crystal  symmetry  system  theory  remark  result  measured
Nb4Pt5  I4/mmm  -  DFT-PBEsol  -  ΔEf -0.5 eV atom⁻¹  -
HfMoFe4  F-43m  Sc substitutional on Hf, site fraction 1/4  DFT-r2SCAN  doubtful  total spin moment ms of the cell 37.09 μB  -
disodium peroxide  C2/m  -  DFT-HSE06  -  volume per atom 14 Å³/atom  NaO (P-62m): volume 12.40 Å³/atom (diffraction)
Ba2CN2Br2  C2/m  (0 1 0) surface, slab thickness = 6.9 Å  r2SCAN+SOC  -  electron affinity 1.3 eV  -